First-principles data

- Ti-Mn compound Ti3Mn (No. 71), pressure: 6 GPa: BEEF-vdW V/N 14.6 Å^3/atom
- Sn-Cu compound SnCu (No. 191): DFT (r2SCAN) V/N 19.1 Å^3/atom [measured: SnCu (P63/mmc): volume = 19.33 Å³/atom (diffraction)]
- Ti-V-W compound TiV5W2 (No. 139): DFT (LDA) V/N 13.6 Å^3/atom
- Ta-Nb-W-Ru compound Ta2NbWRu2 (No. 65): HSEsol V/N 15.6 Å^3/atom
- Sc-Ru-In compound Sc2RuIn (No. 123), pressure: 4.5 GPa: PET-OMAD-S (machine-learned potential) V/N 17.9 Å^3/atom [measured: Sc2RuIn (P4/mmm) at ambient pressure: volume = 19.23 Å³/atom (293 K, diffraction)]
- Y-Au-Sn compound YAu4Sn (No. 191): hybrid DFT (HSE06) V/N 20.7 Å^3/atom
- Mg-Ir-Pt-In compound Mg3Ir2PtIn3 (No. 189): DFT (PBEsol) V/N 17.4 Å^3/atom
- NbSn3S8 (niobium tin sulfide) (No. 164): r²SCAN+D3(BJ) V/N 22.6 Å^3/atom